| Compound | Symmetry | expt. | Functional | Average volume per atom [Å³ per atom] |
|---|---|---|---|---|
| RuReSiO8 | C2221 | - | r2SCAN+rVV10 | 15.8 |
| CsMgBi | Pnma | - | r2SCAN+rVV10 | 35.3 |
| LuMg2O2(BO3) | Pbam | - | r2SCAN+rVV10 | 10.6 |
| gallium antimonate | I41md | - | r2SCAN | 10.8 |
| SrCaU2O8 | P21/m | - | r2SCAN | 13.2 |
| NaPt8 | P3m1 | - | r2SCAN | 15.3 |
| Zn2Be8PoTe9 | P1 | - | r2SCAN+rVV10 | 23.7 |
| Sn2Nb2O7 | C2/c | - | r2SCAN+rVV10 | 13.8 |
| Li4MgCdAs2Te | P3m1 | - | r2SCAN+rVV10 | 20.8 |
| CsSc8Al2N3Te2 | P4/mmm | - | r2SCAN | 21.4 |
| Cr2B9P13 | Amm2 | - | r2SCAN | 12.4 |
| Na3Ca2TaO6 | Fddd | volume = 12.81 Å³/atom (298 K, diffraction) | r2SCAN | 12.7 |
| IrPO4 | Cmcm | - | r2SCAN+rVV10 | 10.8 |
| Ca2Cu3Be4Al3 | Cmmm | - | r2SCAN | 14.7 |
| Y13N15 | Cmmm | - | r2SCAN | 15.4 |
| Sc6Pd16Al7 | Fm-3m | - | r2SCAN | 16.2 |